Q: What does GFN1-xTB (tight binding) give for a 2D slab of Mo$_{2}$SSe$_{3}$ (uniaxial strain of -3% parallel to the shortest primitive vector)?
A: The strain energy is 7.358 meV/atom and the in-plane uniaxial stress (+ tensile, − compressive) is -2.538 N/m.

Task: estimate the AM05 result for AlSb (aluminum antimonide) (No. 216).
Answer: theoretical lowest direct bandgap 1.507 eV
Measurements on AlSb (F-43m) find a smallest direct gap of 2.3 eV (300 K).

Task: estimate the PBE+SOC result for GeSnTe$_{2}$ (No. 166) ((0001)-plane biaxial strain: +2.4%).
Answer: theoretical E$_{g}$ 0.00 eV

Q: What does LDA give for KMgSb (potassium magnesium antimonide) (No. 129) ((110)-plane biaxial strain: -1.5%)?
A: The unit-cell parameter a is 4.706 Å, the cell parameter along the c axis is 7.927 Å, the density ρ is 3.503 g/cm³, the ⟨d$_{NN}$⟩ is 3.075 Å, the minimum first-shell coordination distance d$_{min}$ of Mg is 2.871 Å and the longest Mg–neighbour distance in the first coordination sphere is 2.871 Å.
Measurements on unstrained KMgSb (P4/nmm) find a = 4.812, c = 8.202 Å (diffraction).

Q: What does PBE give for Mn2NiO3 (P-3m1)?
A: The DOS within ~0.2 eV of E$_{F}$ is 0.974 states/eV per atom, the spin polarization P close to the Fermi level is -25.64 % and the maximum local spin moment is 4.101 μB.

Task: estimate the PBEsol result for a 2D slab of BiGeScTe$_{4}$.
Answer: lowest optical phonon frequency at Γ (imaginary shown as negative) 34.72 cm^-1

Task: estimate the LDA result for CsTlSnF$_{6}$ (cesium thallium tin fluoride) (No. 156) (remark: doubtful: it relaxed to a cell whose proportions differ from the given one's by over 8%).
Answer: hole effective mass m$_{h}$* harmonically averaged over directions 2.473 m0

Task: estimate the WC result for tungsten titanium niobium oxide (WTiNb2O8) (Pm, #6) (+0.5% uniaxial deformation along [001]).
Answer: DOS within ~0.4 eV of E$_{F}$ 0.469 states/eV per atom

Q: What does PBE give for Ag$_{2}$InGaTe$_{4}$ (silver indium gallium telluride) (No. 42)?
A: The cell volume per atom is 33.3 Å3/atom.

Task: estimate the LDA result for AsGa$_{4}$PSb$_{2}$ (No. 1) (Cm ordered phase, 46% dissimilar pairs).
Answer: DOS within ~0.4 eV of E$_{F}$ 0.050 states/eV per atom

Task: estimate the Stillinger-Weber (force field) result for Cd2STe (P3m1) (+1.5% biaxial strain in the (0001) plane).
Answer: cell volume per atom 29.7 Å3/atom

Task: estimate the PBE result for Ca3Cu2O4Cl2 (I4/mmm).
Answer: cell volume per atom 15.0 Å3/atom